Q: What does GW (G0W0 from PBE) give for Sc₂InAlN₄ in No. 123 (on the lattice of Sc2GaAlN4)?
A: The computed direct band gap is 1.731 eV.

Task: estimate the GGA-PBEsol result for Zn₃As₂S₂Cl₈ in No. 12.
Answer: computed direct band gap 2.408 eV

Q: What does GGA-PBEsol give for CoRhNiAl₃ in No. 156?
A: The product of resistivity and electron mean free path, averaged over directions is 9.598 10⁻¹⁶ Ω m², the ρλ figure of merit for basal-plane transport is 9.566 10⁻¹⁶ Ω m² and the ρλ along the c-axis is 9.663 10⁻¹⁶ Ω m².

Q: What does PBE+D3(BJ) give for CdZnTe₂ in No. 115 (-2.4% biaxial strain in the (110) plane)?
A: The harmonic mean of the directional hole effective masses is 0.167 m₀, the strain energy per atom is 5.812 meV atom⁻¹ and the mean in-plane stress σ∥ (positive = tensile) is -1.245 GPa.

Q: What does PET-OMat-S+D3(BJ) (machine-learned potential) give for NaFeN in No. 186 (-0.5% biaxial strain in the (10-10) plane)?
A: The lowest optical-branch frequency at the BZ center (negative for an imaginary mode) is 55.87 1/cm.

Task: estimate the optB88-vdW result for TaReSe₄ in No. 187 (at 1 GPa).
Answer: computed Eg 0.00 eV

Task: estimate the MACE-MPA-0 (machine-learned potential) result for Cu₂SrO₂ in No. 141.
Answer: formation enthalpy -1.48 eV/atom

Task: estimate the r²SCAN result for CrN in No. 186 (on the lattice of MoN) (remark: doubtful).
Answer: DOS near EF (about ±0.4 eV) 0.675 states/eV per atom

Task: estimate the r²SCAN result for Pt₃CdO₆ in No. 65 (on the lattice of Pt3ZnO6) (remark: doubtful).
Answer: CBM effective mass 1.92 m₀

Q: What does PET-OMat-S (machine-learned potential) give for delafossite AgAlO2 in R-3m (-1.2% uniaxial strain along [0001])?
A: The lowest optical-branch frequency at the BZ center (negative for an imaginary mode) is 103.0 1/cm.

Task: estimate the GLLB-SC result for YBiTe₃ in No. 160 (+1.6% biaxial strain in the (0001) plane).
Answer: computed direct band gap 1.391 eV

Task: estimate the DFT-LDA result for perovskite BaSnO₃.
Answer: volume 13.6 Å3/atom
Experimentally, BaSnO3 (Pm-3m) has a volume of 13.87 Å³/atom (diffraction).